cubic BN / vdW-DF2 / modulus of elasticity in shear (isotropic) 365 GPa / isotropic Young's modulus 811 GPa / ν_iso 0.109 / single-crystal elastic constant C11 759 GPa / single-crystal elastic constant C12 139 GPa / single-crystal elastic constant C13 139 GPa; vs experiment: shear modulus = 405 GPa (cubic, polycrystal, 298 K, binderless sintered, grain size 2-12 um), Young's modulus = 850 GPa (cubic, polycrystal, bulk, 100 nm indent depth, nanoindentation), Poisson's ratio = 0.15 (cubic), C11 = 820 GPa (cubic (c-BN)), C12 = 190 GPa (cubic (c-BN))
RbCaF3 [Pm-3m] / r²SCANh / modulus of elasticity in shear (isotropic) 30.1 GPa / isotropic Young's modulus 76.4 GPa / ν_iso 0.271 / single-crystal elastic constant C11 123 GPa / single-crystal elastic constant C12 22.2 GPa / single-crystal elastic constant C13 22.2 GPa; vs experiment: shear modulus = 27.28 GPa (cubic perovskite, 298 K, Hill average of measured single-crystal elastic constants, ultrasonic pulse), Poisson's ratio = 0.27 (perovskite, 298 K, Hill average of measured single-crystal constants, ultrasonic pulse)
rhombohedral Bi / optB88-vdW / modulus of elasticity in shear (isotropic) 14.8 GPa / isotropic Young's modulus 38.7 GPa / ν_iso 0.305 / single-crystal elastic constant C11 72.0 GPa / single-crystal elastic constant C12 23.4 GPa / single-crystal elastic constant C13 22.8 GPa; vs experiment: shear modulus = 11.8 GPa (291 K), Young's modulus = 32 GPa (rhombohedral), Poisson's ratio = 0.33 (293 K, isotropic solid), C11 = 63.4 GPa (α-As type), C12 = 24.7 GPa (301 K), C13 = 24.7 GPa (single crystal, 295 K)
K₂Zn(CN)₄ [Fd3̄m] / optB86b-vdW / modulus of elasticity in shear (isotropic) 3.65 GPa / isotropic Young's modulus 10.3 GPa / ν_iso 0.412 / single-crystal elastic constant C11 26.2 GPa / single-crystal elastic constant C12 16.0 GPa / single-crystal elastic constant C13 16.0 GPa
olivine-type BeAl₂O₄ / HSE06 / modulus of elasticity in shear (isotropic) 163 GPa / isotropic Young's modulus 397 GPa / ν_iso 0.221 / single-crystal elastic constant C11 446 GPa / single-crystal elastic constant C12 128 GPa / single-crystal elastic constant C13 112 GPa; vs experiment: shear modulus = 160 GPa (chrysoberyl, single crystal, 298 K, isotropic average), Young's modulus = 446 GPa, Poisson's ratio = 0.3
CoS2 [Pa-3] / vdW-DF-cx / modulus of elasticity in shear (isotropic) 85.2 GPa / isotropic Young's modulus 211 GPa / ν_iso 0.236 / single-crystal elastic constant C11 258 GPa / single-crystal elastic constant C12 70.4 GPa / single-crystal elastic constant C13 70.4 GPa
layered perovskite Sr2RuO4 [I4/mmm] / vdW-DF2 / modulus of elasticity in shear (isotropic) 62.4 GPa / isotropic Young's modulus 160 GPa / ν_iso 0.281 / single-crystal elastic constant C11 221 GPa / single-crystal elastic constant C12 82.3 GPa / single-crystal elastic constant C13 70.3 GPa; vs experiment: shear modulus = 66.79 GPa (single crystal, 295 K), C11 = 232 GPa (single crystal, 300 K, resonant ultrasound spectroscopy), C12 = 128 GPa (single crystal, 4 K, pulse-echo ultrasound), C13 = 85 GPa (tetragonal layered perovskite, single crystal, 4 K, resonant ultrasound spectroscopy)
α-AgGaO2 [R-3m] / AM05 / modulus of elasticity in shear (isotropic) 49.7 GPa / isotropic Young's modulus 134 GPa / ν_iso 0.353 / single-crystal elastic constant C11 241 GPa / single-crystal elastic constant C12 87.9 GPa / single-crystal elastic constant C13 80.8 GPa